Computed values

Task: estimate the DFT-LDA result for HgCsSbS₃ (space group Cmc2₁).
Answer: crystallographic density D_x 5.576 g/cc, mean NN distance 2.629 Å, unit cell dimension a 4.060 Å, b 14.80 Å, cell length c 10.93 Å and mean nearest-neighbour (NN) distance of sulfur for a coordination number of 3 2.641 Å

Q: What does HSE06 hybrid DFT give for rock salt NaF?
A: The calculated VBM–CBM gap is 8.2 eV.
As measured, it has a band gap of 11.5 eV.

Task: estimate the r2SCAN meta-GGA result for a sheet of PbSi3C3Sn (space group P3m1) (2 layers) (remark: doubtful).
Answer: work function 4.1 eV

Q: What does DFT (PBEsol) give for Au-site Li (Li(Au)) in AuPt (space group P-6m2) (substitution level 1/18)?
A: The substitution energy E_sub is -1.8 eV.

Q: What does r2SCAN meta-GGA give for CuPt₂Co(110) (space group Pmmm) (slab thickness = 6.5 Å) (remark: doubtful)?
A: The spin polarisation near the Fermi level is -44.34 %.

Q: What does rev-vdW-DF2 give for a nanosheet of LiSbO₂ (space group P4mm) (1 layer thick)?
A: The cleavage energy E_cl is 0.2 J/m².

Q: What does r2SCAN meta-GGA give for FeCo(010) (space group Cmme) (slab thickness = 7.9 Å)?
A: The magnetic moment is 2.3 μB per atom.

Task: estimate the DFT (PBEsol) result for CoMnAs(100) (space group Pmm2) (slab thickness = 5.3 Å).
Answer: magnetic moment 1.4 μB per atom

Q: What does WC give for a (0001) thin film of TaGe₂ (≈9 Å thick, Ge → As substitution at the outermost Ge sites)?
A: The work function is 4.5 eV.

Q: What does AM05 give for MgCa (space group R-3m)?
A: The formation energy from the elements is 0.1 eV per atom.

Task: estimate the DFT-LDA result for Pt substituting for Au in NaAu2 (space group Fd-3m) (25% Pt).
Answer: DOS near E_F (about ±0.4 eV) 0.295 states/eV per atom

Q: What does PW91 give for ZnSiN₂(11-20) (space group R3m) (slab thickness = 9.3 Å) (remark: doubtful: it includes the strain energy of another functional's geometry)?
A: The surface energy per unit area is 1.2 J/m².

Q: What does PET-OMat-S (machine-learned potential) give for a neutral C-on-Ge antisite defect (C(Ge)) in Si₄GeC₃ (space group P-43m) (32-site supercell, all Δμ = 0 relative to the elemental phases)?
A: The energy of formation is -2.8 eV.

Task: estimate the MACE-MPA-0 (machine-learned potential) result for ZnCd₂S₂Se(100) (space group Imm2) (slab thickness = 6.1 Å).
Answer: surface energy per unit area 0.4 J/m²

Task: estimate the r2SCAN meta-GGA result for CdMg₅SeTe₅ (space group Cm) (remark: doubtful: it includes the strain energy of another functional's geometry).
Answer: ΔH_mix relative to Cd₆SeTe₅ (Cm) and Mg₆SeTe₅ (Cm) 3.607 meV/atom

Task: estimate the SevenNet-l3i5 (machine-learned potential) result for cubic SnBaO₃.
Answer: V/N 15 Å^3/atom
In experiments on it, the volume is 13.87 Å³/atom (diffraction).

Task: estimate the GLLB-SC result for InGaSe2 (space group Cm).
Answer: m_h* (harmonic average over directions) 0.226 m₀

Task: estimate the DFT (PBE) result for Te-site I (I(Te)) (next to 1 Hf and 2 Zr) in a sheet of NbZrHfTe₆ (substitution level 1/18) (remark: doubtful: it includes the strain energy of another functional's geometry).
Answer: substitution energy E_sub -0.2 eV

Task: estimate the DFT (PBEsol) result for ordered Hf₀.₅Zr₀.₅O₂(010) (space group Pc) (slab thickness = 5.0 Å).
Answer: E_vac − E_CBM 3.8 eV

Q: What does DFT (PBE) give for Au₂Nb₃(001) (space group I4/mmm) (slab thickness = 22.7 Å)?
A: The DOS near E_F (about ±0.2 eV) is 0.765 states/eV per atom.

Task: estimate the DFT (PBE) result for rock-salt AgCl (space group Fm-3m) (remark: doubtful: it includes the strain energy of another functional's geometry).
Answer: formation energy from the elements -0.4 eV per atom
Experimentally, it has a formation enthalpy of -30.36 kcal/mol (298.15 K).

Task: estimate the DFT (PBEsol) result for Se-site Cl (Cl(Se)) in ordered MgTe₀.₂₅Se₀.₇₅ (space group P-43m) (substitution level 1/12).
Answer: unit cell dimension a 6.069 Å, mean dopant-site bond length (CN = 4) 2.676 Å and per-atom volume change ΔV/V_0 0.353 %

Task: estimate the DFT (PBE) result for the (10-10) surface of PdAu (space group R-3m) (4.9 Å film).
Answer: work function 5.4 eV

Task: estimate the DFT (PBE) result for the (001) surface of ZrGeO4 (space group I41/a) (5.3 Å film).
Answer: ionization potential (IP) 7.4 eV

Task: estimate the r2SCAN meta-GGA result for Zn₅MgS₃Te₃ (space group P31m).
Answer: formation energy from the elements -0.8 eV per atom

Task: estimate the PBE+D3(BJ) result for Au substituting for Zn in chalcopyrite ZnSnP2 (space group I-42d) (1 in 8).
Answer: calculated max. energy gap near E_F 0.671 eV and calculated HOMO-LUMO gap 0.000 eV
In experiments on undoped ZnSnP2 (chalcopyrite, I-42d), the band gap is 1.45 eV.

Q: What does PBEsol+D3(BJ) give for rock-salt SnAs (space group Fm-3m) (remark: doubtful)?
A: The DOS near E_F (about ±0.2 eV) is 0.333 states/eV per atom.

Task: estimate the HSE06@PBE result for GaInS₃(11-20) (space group R3c) (slab thickness = 12.7 Å).
Answer: E_vac − E_CBM 4.9 eV

Q: What does DFT (PBE) give for As substituting for Se in La2O2Se (space group P-3m1) (1 in 6)?
A: The total spin magnetic moment of the cell is 1 μ_B and the largest local spin magnetic moment μ_spin is 0.294 μ_B.

Q: What does PET-OMat-S (machine-learned potential) give for a neutral Ti-on-Al antisite defect (Ti(Al)) (site 1 of 8) in Al₈MoTi₃ (space group Imm2) (24-site supercell, all Δμ = 0 relative to the elemental phases)?
A: The energy of formation is 0.0 eV.

Task: estimate the r2SCAN+D3(BJ) result for Te substituting for S in 1T-HfS2 (space group P-3m1) (1 in 18).
Answer: calculated max. energy gap near E_F 1.143 eV and calculated HOMO-LUMO gap 1.143 eV
As measured, undoped HfS2 (1T octahedral layered, P-3m1) has a band gap of 1.96 eV.

Task: estimate the DFT (PBE) result for NiPtSi₂(010) (space group Pmn2₁) (slab thickness = 5.4 Å).
Answer: surface energy per unit area 1.7 J/m²